First-principles data

crystal; symmetry; system; method; remark; result; measured
Sn₂GeSiO₈; No. 35; -1.2% biaxial strain parallel to (010); PBEsol; -; "lattice constant a 6.330 Å; unit cell dimension b 6.452 Å; lattice constant c 5.955 Å; mass per unit volume 6.364 g/cm3; average nearest-neighbour interatomic distance 1.863 Å; smallest first-neighbour distance of silicon 1.781 Å"; -
NiCo₂Si₃; No. 123; -; r2SCAN; -; DOS within ~0.2 eV of E_F 0.616 states/eV per atom; -
MnS; No. 166; -1.2% biaxial strain parallel to (0001); SevenNet-0 (machine-learned potential); -; "total energy per atom referenced to zero strain 1.700 meV/atom; average in-plane stress (tensile positive) -1.365 GPa"; -
Hf₄C₃N; No. 65; under uniaxial strain of +1.5% in the [100] direction; PBEsol; -; "lattice constant a 6.575 Å; unit cell dimension b 9.137 Å; lattice constant c 3.226 Å; mass per unit volume 13.09 g/cm3; average nearest-neighbour interatomic distance 2.284 Å; smallest first-neighbour distance of hafnium 2.284 Å"; -
Co₃Cu₃Al₂; No. 166; -; SevenNet-l3i5 (machine-learned potential); -; atomic volume 12 A^3/atom; -
YAlO₃; No. 155; -; MACE-MPA-0+D3(BJ) (machine-learned potential); -; atomic volume 12 A^3/atom; YAlO3 (P63/mmc): volume = 12.34 Å³/atom (diffraction)
Sr₂TiMnO₆; No. 123; at 8 GPa; PET-OMat-S (machine-learned potential); not the ground state; atomic volume 11 A^3/atom; -
Sn₂SeTe; No. 166; -; MACE-MPA-0 (machine-learned potential); -; formation enthalpy -0.4 eV atom⁻¹; -